At the MACE-MPA-0 (machine-learned potential) level, Ca3VCAs2 [P-6m2] shows a mean atomic volume of 22 Å³/atom.
According to DFT (PBE), RuPdNi2Ge4 [Pm] has a N(E) within ~0.2 eV of EF of 0.321 states/eV per atom.
At the r2SCAN meta-GGA level, Pb2Ge2C [Cm] shows a ΔHf of 0.6 eV/atom.
According to DFT (PBE), CdZnSeTe [P3m1] ((10-10)-plane biaxial strain: -1.5%) has a mean atomic volume of 29 Å³/atom.
According to HSE06@PBE, In3GaP4 [Amm2] ((001)-plane biaxial strain: +1.5%) has a computed lowest direct bandgap of 1.202 eV. Experimentally, In0.75Ga0.25P (P63mc) has a band gap of 1.6 eV (nanostructure, 10 K, photoluminescence assigned to band-to-band emission).
At the DFT (PBEsol) level, Mn [Fm-3m] shows a mean atomic volume of 10 Å³/atom. When Mn (I-43m) is measured, the volume is 12.21 Å³/atom (298 K, diffraction).
At the DFT (PBE) level, NaCl-type LaSb (+2% biaxial strain in (001), no Poisson relaxation) (remark: doubtful) shows a N(E) within ~0.2 eV of EF of 0.122 states/eV per atom.
At the GFN1-xTB (tight binding) level, In6AlP5As2 [R3m] ((0001)-plane biaxial strain: +1.5%) shows a mean atomic volume of 26 Å³/atom.